Computed values

According to DFT-LDA, 1T-silicon ditelluride (+2% uniaxial strain parallel to [11-20]) has a volume per atom of 26 Å3/atom. According to HSE06 hybrid DFT, TaPd4 (I4/m) has a volume per atom of 15 Å3/atom. According to vdW-DF2, TiBaAs₂O₈ (C2/m) has a volume per atom of 16 Å3/atom. According to HSE06 hybrid DFT, AuCdAlS3 (Cm) has a volume per atom of 23 Å3/atom. According to r2SCAN meta-GGA, Mg3Cd3Se5Te (P3m1) (-1.6% uniaxial strain along [0001]) has a volume per atom of 28 Å3/atom. According to HSE06 hybrid DFT, YPd3Ga4 (P4/mmm) has a volume per atom of 18 Å3/atom. According to DFT-LDA, Ni3Pb (P63/mmc) has a volume per atom of 13 Å3/atom. At the r2SCAN meta-GGA level, TaRuNiCu (Pmmm) (-0.8% biaxial strain in the (001) plane) shows a volume per atom of 13 Å3/atom. According to BLYP+U, Hf₄C₃O (Cmmm) has a volume per atom of 13 Å3/atom. At the r2SCAN meta-GGA level, InNb₄C₂Se (P-6m2) shows a volume per atom of 15 Å3/atom. According to PET-MAD-S 1.6 (machine-learned potential), Au2HgSiTe4 (I-42m) has a volume per atom of 31 Å3/atom. At the optB88-vdW level, perovskite AlTi₃C shows a volume per atom of 15 Å3/atom. According to r²SCAN+rVV10, PtPd₂Se₆ (R-3) has a volume per atom of 20 Å3/atom. According to MEAM (force field), elemental manganese (R-3m) has a volume per atom of 12 Å3/atom. In the lab, Mn (I-43m) shows a volume of 12.21 Å³/atom (298 K, diffraction). According to r2SCAN meta-GGA, Gd3TiO (P-4m2) (remark: doubtful) has a volume per atom of 23 Å3/atom. According to GGA-PBEsol, Ga₅InSb₆ (P3m1) has a volume per atom of 30 Å3/atom. According to GGA-PBEsol, MgY4Se7 (Cm) (+2% uniaxial strain along [010]) has a volume per atom of 25 Å3/atom. At the DFT-LDA level, ZnO (F-43m) shows a volume per atom of 12 Å3/atom. In experiments on ZnO (P63mc), the volume is 11.90 Å³/atom (293 K, diffraction). According to TM, KLiCdSe2 (P3m1) (remark: doubtful: the cell isn't fully relaxed) has a volume per atom of 26 Å3/atom. At the HSE06 hybrid DFT level, Mg2Pd2Sn (Immm) shows a volume per atom of 19 Å3/atom. According to DFT-LDA, Hf2B (R-3m) has a volume per atom of 15 Å3/atom. At the HSE06 hybrid DFT level, AlGa₂ZnBa (I-4m2) (-2% uniaxial strain parallel to [001]) shows a volume per atom of 22 Å3/atom. At the GGA-PBEsol level, trilithium bismuthide (Immm) shows a volume per atom of 18 Å3/atom. According to GGA-PBEsol, SnHgZn₂S₄ (Pmm2) has a volume per atom of 19 Å3/atom.